DFT results

compound, symmetry, lab value, functional, Tc (isotropic Migdal–Eliashberg) [K]
Ta2Nb, "Cmme, #67", -, isotropic Eliashberg theory in PBEsol, 10.0
Li2AgIn, "F-43m, #216", -, isotropic Eliashberg theory in PBEsol, 0.1
PdH, "R3m, #160", PdH (Fm-3m): superconducting temperature = 8.8 K, isotropic Eliashberg theory in PBEsol, 36.7
YZr2, "P6/mmm, #191", -, isotropic Eliashberg theory in PBEsol, 3.3
CaRh6Si4, "P-6m2, #187", -, isotropic Eliashberg theory in PBEsol, 0.0
YRhP, "P63/mmc, #194", -, isotropic Eliashberg theory in PBEsol, 7.8
Li2AgB2, "R-3m, #166", -, isotropic Eliashberg theory in PBEsol, 0.7
MgIn2, "Cmmm, #65", -, isotropic Eliashberg theory in r2SCAN, 1.5